γ-Si3N4 (space group Fd-3m), (100) surface
functional: r2SCAN
surface energy: 2.70 J/m²
lab value: Si3N4 (phase not stated): mean surface energy = 1.8 J/m² (powder, clean, not oxidised)

trigonal divanadium carbide (space group P-3m1, #164)
functional: r2SCAN
resistivity at 300 K of a square wire 8 nm wide in r2SCAN, with any correction for spin-orbit coupling: 47.6 μΩ cm
Drude lifetime of the electrons at 300 K in r2SCAN, with any correction for spin-orbit coupling: 26.9 fs
phonon-limited resistivity at 77 K by Ziman's formula: 1.88 μΩ cm
plasma energy in r2SCAN, with any correction for spin-orbit coupling: 2.75 eV
rise of the phonon-limited resistivity with temperature at 300 K in r2SCAN, with any correction for spin-orbit coupling: 0.439 % per K
ratio of the highest to the lowest resistivity by direction in r2SCAN, with any correction for spin-orbit coupling: 1.21

breyite (CaSiO3) (space group P-1)
functional: r2SCAN
electronic permittivity: 2.80
lowest optical vibration: 80 cm⁻¹
highest vibration at Γ, with the longitudinal shift: 1103 cm⁻¹
polar coupling factor 1/ε∞ − 1/ε0: 0.241

cubic cesium bismuthide (space group Fm-3m, #225)
functional: r2SCAN+rVV10
calculated band gap: 0.92 eV
lab value: band gap = 0.55 eV (β)

tetragonal PrMgSn (space group I4/mmm, #139)
functional: r2SCAN
mean ε2 of the transitions between bands from 800 to 2500 nm: 21.5
mean absorption of a small sphere in water from 700 to 1350 nm: 6.8 μm² per μm³
mean absorption of a small sphere in water from 400 to 700 nm: 13.7 μm² per μm³

cubic arsenic trioxide (space group Fd-3m, #227)
functional: r2SCAN
mean electron mass: 1.98 electron masses

Mo2O3 (space group R-3c)
functional: r2SCAN+U
calculated band gap: 3.40 eV

monoclinic RbNaTiO3 (space group C2/c, #15)
functional: HSE06
net moment: 0.00 μB per atom

In5Se5Br (space group Pmn21)
functional: r2SCAN+rVV10
energy of formation: -0.69 eV per atom

orthorhombic Mg2GaPN4 (space group Pmn21, #31)
functional: Boltzmann equation in r2SCAN
share of the lattice thermal conductivity that is tunnelling between modes at 300 K by the Boltzmann equation in r2SCAN: 0.49 %
ratio of the lattice thermal conductivity in r2SCAN at 300 K in the best direction to that in the worst: 1.53
lattice thermal conductivity in r2SCAN at 300 K in the worst direction: 33.05 W/(m K)
mean width of the phonons, as a share of their frequency, in r2SCAN at 300 K: 0.6 %
mean lattice thermal conductivity at 300 K by the Boltzmann equation in r2SCAN: 43.46 W/(m K)

La2IrAu (space group P21/m), (20-1) surface
functional: r2SCAN
work function: 2.75 eV

monoclinic PdIrO4 (space group P2/m, #10)
functional: r2SCAN
volume: 10.7 Å³ per atom

hexagonal Sr3(BO3)P(0001) slab (space group P63/mmc, #194)
functional: r2SCAN+rVV10
remark: may be polar
surface energy: 1.05 J/m²

tetragonal Pt5ZnGe (space group P4/mmm, #123)
functional: G₀W₀@r2SCAN
lifetime of electrons at 2 eV by G0W0: 10.0 fs
inelastic mean free path of electrons at 2 eV by G0W0: 7.8 nm
inelastic mean free path of electrons at 5 eV by G0W0: 2.69 nm
lifetime of holes at 2 eV by G0W0: 3.8 fs
inelastic mean free path of holes at 2 eV by G0W0: 1.1 nm

cubic ZnCoFe4O8 (space group F-43m, #216)
functional: Boltzmann equation in r2SCAN+U
share of the lattice thermal conductivity that is tunnelling between modes at 300 K by the Boltzmann equation in r2SCAN+U: 2.59 %
mean width of the phonons, as a share of their frequency, at 300 K by the Boltzmann equation in r2SCAN+U: 1.71 %

Fe3CoB4 (space group Pm)
functional: r2SCAN
bulk modulus: 237 GPa

orthorhombic AgHgAsO4 (space group Fdd2, #43)
functional: r2SCAN
bulk modulus: 69 GPa

monoclinic Gd5Ru2O12 (space group C2/m, #12)
functional: r2SCAN
density: 7.59 g/cm³
energy above competing phases: -29 meV/atom
cohesive energy: 6.44 eV/atom

triclinic Ga2SiO5 (space group P-1, #2)
functional: r2SCAN
density: 5.12 g/cm³
energy above competing phases: 25 meV/atom
cohesive energy: 5.48 eV/atom

orthorhombic pentamagnesium digallide (space group Ibam, #72)
functional: Meep, on r2SCAN
wire-grid extinction ratio at 365 nm: 28.1 dB
wire-grid transmittance at 365 nm: 80 %

rhombohedral potassium metathioborate (space group R-3c, #167)
functional: r2SCAN
volume: 24.9 Å³ per atom
lab value: volume = 24.41 Å³/atom (diffraction)

KAuO2 (space group Pmmm), element: O, hole: whole
functional: r2SCAN, with a whole hole
first inflection of the O K edge with a whole hole: 529.7 eV
first peak of the O K edge with a whole hole: 530.2 eV
cross-section at the first peak of the O K edge with a whole hole: 1.519 Mb
tallest peak of the O K edge with a whole hole: 530.2 eV

cubic RhSbSe (space group P213, #198)
functional: strained cells' stresses (r2SCAN)
longitudinal modulus, as AMSET was given it: 223 GPa

wurtzite ZnTe (space group P63mc)
functional: TASK
calculated excess of the least direct gap over the band gap in TASK: 0.00 eV